First-principles data

crystal, space group, lab value, method, result
HgAg2GeSe3S, "Cm, #8", -, r2SCANh, calculated direct gap Eg^dir 0.73 eV; calculated SOC-corrected band gap 0.68 eV; mass density 6.17 g/cm3; E_hull (compound itself excluded from the hull) 12 meV/atom
ilmenite-type MgGeO3, R-3, "density = 4.97 g/cm³ (ilmenite); MgGeO3 (Pbca): optical gap = 5.68 eV (polycrystal, 295 K, diffuse reflectance)", HSE06, calculated direct gap Eg^dir 6.15 eV; mass density 4.97 g/cm3; E_hull (compound itself excluded from the hull) 14 meV/atom
Zn2CdS3, "Cmc21, #36", -, r2SCANh, calculated direct gap Eg^dir 2.92 eV; calculated SOC-corrected band gap 2.90 eV; mass density 4.41 g/cm3; E_hull (compound itself excluded from the hull) 5 meV/atom
ScInS3, Cmc21, -, HSE06, calculated direct gap Eg^dir 2.78 eV; calculated SOC-corrected band gap 2.67 eV
CuLaOTe, "P4/nmm, #129", "band gap = 2.4 eV (powder, optical measurement)", HSE06, calculated direct gap Eg^dir 2.29 eV; mass density 6.99 g/cm3; E_hull (compound itself excluded from the hull) -20 meV/atom
zinc-blende CdTe, "F-43m, #216", "band gap = 1.56 eV (0 K), density = 5.86 g/cm³ (cubic)", HSE06+D3, calculated direct gap Eg^dir 1.69 eV; mass density 5.96 g/cm3; E_hull (compound itself excluded from the hull) -250 meV/atom
Be3ZnTe4, "P-43m, #215", -, HSE06, calculated direct gap Eg^dir 2.70 eV
Ti2Zn3O7, "Cmc21, #36", -, HSE06, calculated direct gap Eg^dir 4.37 eV; mass density 5.49 g/cm3; E_hull (compound itself excluded from the hull) 86 meV/atom